| Crystal | Symmetry | Case | Theory | Remark | Result | expt. |
|---|---|---|---|---|---|---|
| FeAgK$_{2}$F$_{6}$ | Fm$\bar{3}$m, cubic | +1% uniaxial strain along [111] | PBE+U | not the ground state | magnetization M 0.50 Bohr magnetons per atom | - |
| B$_{2}$NP | Cm, monoclinic | -1.5% biaxial strain in the (001) plane | PBE | - | computed band-gap energy 0.66 eV | - |
| MnTiSr$_{2}$O$_{6}$ | P4/mmm, tetragonal | - | PBE | not the ground state; doubtful | electronic density of states near the Fermi level (within about 0.2 eV) 0.063 states/eV per atom; spin polarization near the Fermi level 96.15 % | - |
| ScTaO4 | Pnc2 | +1.6% uniaxial strain along [001] | r²SCAN | - | V/N 11.7 Å3/atom | - |
| chromic anhydride | Ama2, orthorhombic | +1% uniaxial strain along [100] | r²SCAN+D3(BJ) | doubtful | m$_{h}$* (harmonic average over directions) 2.178 m₀ | - |
| CuAu-ordered Ga$_{0.5}$Al$_{0.5}$N | - | at 12 GPa | PBEsol | - | V/N 10.3 Å3/atom | - |
| ZrHfY$_{2}$O$_{7}$ | Cm, monoclinic | on the lattice of Y2HfGeO7 | LAK | - | computed band-gap energy 4.73 eV | - |
| ordered InGa$_{0.5}$Al$_{0.5}$O$_{3}$ | P$\bar{6}$m2, hexagonal | +3% biaxial strain in the (11-20) plane | SevenNet-l3i5+D3(BJ) (machine-learned potential) | - | V/N 11.8 Å3/atom | - |
| ordered Mg$_{0.5}$Cd$_{0.5}$Cl$_{2}$ | - | isolated sheet | PBEsol | - | valence band maximum below the vacuum level 7.95 eV | - |
| ordered In$_{0.5}$Al$_{0.5}$Sb | P$\bar{4}$m2, tetragonal | -2.25% biaxial strain in the (001) plane | PBE | - | E$_{strained}$ − E$_{unstrained}$ 7.266 meV atom⁻¹; mean in-plane stress (negative in compression) -1.620 GPa | - |
| ditantalum pentoxide | Pmm2, orthorhombic | +2.4% biaxial strain in the (001) plane | PBEsol | - | computed band-gap energy 1.82 eV | unstrained Ta2O5 (Amm2): band gap 4.0 eV (powder, diffuse reflectance) |
| ordered Cd$_{0.5}$Zn$_{0.5}$Se | P$\bar{4}$m2, tetragonal | +1% biaxial strain in the (001) plane | PBEsol | - | electron effective mass m* 0.07 m₀ | - |
| ordered Mg$_{2}$Sn$_{0.5}$Si$_{0.5}$O$_{4}$ | F$\bar{4}$3m, cubic | - | PBE+D3 | - | electron effective mass m* 0.32 m₀ | - |
| zirconium(IV) oxide | Pca2$_{1}$, orthorhombic | +1% biaxial strain in the (001) plane | HSE06@PBE | - | computed lowest direct band-gap energy E$_{dir}$ 6.051 eV | unstrained ZrO2 (monoclinic, P21/c): smallest direct gap 5.3 eV (electron energy loss spectroscopy) |
| MoSiC$_{2}$ | P$\bar{4}$m2, tetragonal | +3% biaxial strain in the (001) plane | AM05 | doubtful | E$_{strained}$ − E$_{unstrained}$ 17.84 meV atom⁻¹ | - |
| MoTi$_{2}$NbC$_{4}$ | Cmm2, orthorhombic | - | rSCAN | - | electronic density of states near the Fermi level (within about 0.2 eV) 0.750 states/eV per atom | - |